LDA gives MgAgAs-type TiPtGe an a-axis length of 5.871 Å, a crystal density of 10.36 g/cm^3 and an average nearest-neighbor distance of 2.542 Å. Measurements on TiPtGe (F-43m) find a = 5.935 Å (powder, diffraction).
PBEsol gives GaScAl2O6 (R3) (+2% biaxial strain in the (0001) plane) an a-axis length of 5.078 Å, a unit-cell parameter c of 13.06 Å, a crystal density of 4.519 g/cm^3, an average nearest-neighbor distance of 1.922 Å, a min. Al–1NN distance of 1.886 Å and a maximum distance from Al to its first-shell neighbors of 2.004 Å.
PBEsol gives Cd2AsCl (P3m1) (+1% uniaxial strain along [0001]) an a-axis length of 4.426 Å, a unit-cell parameter c of 6.824 Å, a crystal density of 4.808 g/cm^3, an average nearest-neighbor distance of 2.604 Å, a min. Cd–1NN distance of 2.538 Å and a maximum distance from Cd to its first-shell neighbors of 2.777 Å.
PBE predicts that Cs₂PbSnBr₆ (P4/mmm, No. 123) has an a-axis length of 5.958 Å, a unit-cell parameter c of 11.91 Å, a crystal density of 4.207 g/cm^3, an average nearest-neighbor distance of 3.207 Å, a min. Sn–1NN distance of 2.938 Å and a maximum distance from Sn to its first-shell neighbors of 2.979 Å.
PBE gives Ni (Fm-3m) an a-axis length of 3.517 Å, a crystal density of 8.960 g/cm^3 and an average nearest-neighbor distance of 2.487 Å. Measurements on Ni (Fm-3m) find a = 3.52 Å (fcc, 298 K) and a density of 8.9 g/cm³ (cubic, 293 K).
PBE predicts that gamma-TiH (P42/mmc) (+1.5% biaxial strain in the (001) plane) has an a-axis length of 2.993 Å, a unit-cell parameter c of 4.536 Å, a crystal density of 3.995 g/cm^3, an average nearest-neighbor distance of 1.878 Å, a min. Ti–1NN distance of 1.878 Å and a maximum distance from Ti to its first-shell neighbors of 1.878 Å.
PBE+D3(BJ) gives CaZrO₂I₂ (P4mm, No. 99) (at 2 GPa) an a-axis length of 3.780 Å, a unit-cell parameter c of 8.767 Å, a crystal density of 5.529 g/cm^3, an average nearest-neighbor distance of 2.504 Å, a min. Ca–1NN distance of 2.345 Å and a maximum distance from Ca to its first-shell neighbors of 2.345 Å.
LDA predicts that klockmannite CuSe (P63/mmc) (+2.4% biaxial strain in the (0001) plane) has an a-axis length of 4.011 Å, a unit-cell parameter c of 16.84 Å, a crystal density of 6.051 g/cm^3, an average nearest-neighbor distance of 2.367 Å, a min. Se–1NN distance of 2.316 Å and a maximum distance from Se to its first-shell neighbors of 2.411 Å. When unstrained CuSe (klockmannite, P63/mmc) is measured, a = 3.93, c = 17.22 Å and the density is 6.121 g/cm³.
PBEsol predicts that zirconium titanate (Pc, No. 7) (+1.5% [100] uniaxial strain) has an a-axis length of 5.025 Å, a b-axis length of 4.927 Å, a unit-cell parameter c of 5.326 Å, a crystal density of 5.151 g/cm^3, an average nearest-neighbor distance of 1.917 Å and a min. Ti–1NN distance of 1.839 Å. As measured, unstrained ZrTiO4 (orthorhombic, Pbcn) has a density of 5.15 g/cm³ (theoretical density from unit cell).
LDA predicts that orthorhombic CaHfO3 (Pnma) has an a-axis length of 5.662 Å, a b-axis length of 7.849 Å, a unit-cell parameter c of 5.473 Å, a crystal density of 7.279 g/cm^3, an average nearest-neighbor distance of 2.103 Å and a min. Hf–1NN distance of 2.054 Å. As measured, it has a = 5.733, b = 7.98, c = 5.57 Å (powder, X-ray diffraction, on the paper's own axes).
r2SCAN predicts that Ta₅NbN₆ (Cm, No. 8) ((010) plane strained biaxially by +1%) has an a-axis length of 10.53 Å, a b-axis length of 5.797 Å, a unit-cell parameter c of 5.267 Å, a crystal density of 12.90 g/cm^3, an average nearest-neighbor distance of 2.095 Å and a min. Ta–1NN distance of 2.054 Å.
PBEsol predicts that TiSe₂O₆ (P2₁/c, No. 14) ((001) plane strained biaxially by -0.8%) has an a-axis length of 4.728 Å, a b-axis length of 8.291 Å, a unit-cell parameter c of 6.818 Å, a crystal density of 3.979 g/cm^3, an average nearest-neighbor distance of 1.739 Å and a min. O–1NN distance of 1.708 Å. Experimentally, TiSe2O6 (P21/c) has a = 4.741, b = 8.255, c = 6.755 Å (crystal structure determination, on the paper's own axes).
r2SCAN predicts that SnWO5 (Pm) has an a-axis length of 3.792 Å, a b-axis length of 3.781 Å, a unit-cell parameter c of 6.696 Å, a crystal density of 6.677 g/cm^3, an average nearest-neighbor distance of 1.893 Å and a conventional unit cell angle β of 97.66 °.
r2SCAN predicts that CrTi₂VC₄ (C2/m, No. 12) ((100) plane strained biaxially by -0.8%) has an a-axis length of 9.951 Å, a b-axis length of 2.946 Å, a unit-cell parameter c of 5.108 Å, a crystal density of 5.552 g/cm^3, an average nearest-neighbor distance of 2.080 Å and a min. Ti–1NN distance of 2.128 Å.
PBEsol gives CaTiMoO6 (P312) an a-axis length of 5.099 Å, a unit-cell parameter c of 4.984 Å, a crystal density of 4.141 g/cm^3 and an average nearest-neighbor distance of 1.968 Å.
PBE predicts that WMoO₆ (P2₁/m, No. 11) (-1.5% [001] uniaxial strain) has an a-axis length of 6.734 Å, a b-axis length of 5.352 Å, a unit-cell parameter c of 6.604 Å, a crystal density of 5.436 g/cm^3, an average nearest-neighbor distance of 1.822 Å and a min. O–1NN distance of 1.727 Å.
LDA predicts that FeCoB (Ima2, No. 46) has an a-axis length of 4.108 Å, a b-axis length of 4.921 Å, a unit-cell parameter c of 4.917 Å, a crystal density of 8.391 g/cm^3, an average nearest-neighbor distance of 2.084 Å and a min. Co–1NN distance of 2.090 Å.
PBE gives hexagonal yttrium(III) oxide (P3̄m1, No. 164) ((0001) plane strained biaxially by +0.5%) an a-axis length of 3.686 Å, a unit-cell parameter c of 5.865 Å, a crystal density of 5.432 g/cm^3, an average nearest-neighbor distance of 2.287 Å, a min. Y–1NN distance of 2.212 Å and a maximum distance from Y to its first-shell neighbors of 2.585 Å. Measurements on unstrained Y2O3 (cubic, Ia-3) find a density of 5.03 g/cm³ (theoretical density).
r2SCAN+D3(BJ) predicts that Ga₂Se₂Te (R3̄m, No. 166) has an a-axis length of 3.774 Å, a unit-cell parameter c of 28.58 Å, a crystal density of 6.006 g/cm^3 and an average nearest-neighbor distance of 2.586 Å.
PBE gives Ga₃AlN₄ (Pmc2₁, No. 26) (-3% [100] uniaxial strain) an a-axis length of 3.099 Å, a b-axis length of 11.16 Å, a unit-cell parameter c of 5.218 Å, a crystal density of 5.375 g/cm^3, an average nearest-neighbor distance of 1.923 Å and a min. N–1NN distance of 1.895 Å.
PBE predicts that Si2N2O (Cmc21) (-3% biaxial strain in the (010) plane) has an a-axis length of 8.697 Å, a b-axis length of 5.624 Å, a unit-cell parameter c of 4.751 Å, a crystal density of 2.864 g/cm^3, an average nearest-neighbor distance of 1.662 Å and a min. O–1NN distance of 1.628 Å. In the lab, Si2N2O (Cmc21) shows a = 8.843, b = 5.473, c = 4.835 Å (diffraction, on the paper's own axes). In the lab, unstrained Si2N2O (Cmc21) shows a density of 2.8 g/cm³ (theoretical (fully dense) density).
r2SCAN+rVV10 predicts that GST124 (R3m, No. 160) has an a-axis length of 4.247 Å, a unit-cell parameter c of 42.01 Å, a crystal density of 6.273 g/cm^3 and an average nearest-neighbor distance of 2.970 Å. In the lab, GeSb2Te4 (stable, layered, R-3m) shows a density of 6.467 g/cm³ (calculated from lattice parameters).
PBEsol gives Lu₆ZnSnC₂ (P4/mmm, No. 123) an a-axis length of 4.683 Å, a unit-cell parameter c of 9.385 Å, a crystal density of 10.15 g/cm^3 and an average nearest-neighbor distance of 2.529 Å.
r2SCAN predicts that Y₂NBr₃ (Ibam, No. 72) (at 4.5 GPa) has an a-axis length of 6.802 Å, a b-axis length of 13.12 Å, a unit-cell parameter c of 6.113 Å, a crystal density of 5.252 g/cm^3, an average nearest-neighbor distance of 2.548 Å and a min. Y–1NN distance of 2.228 Å.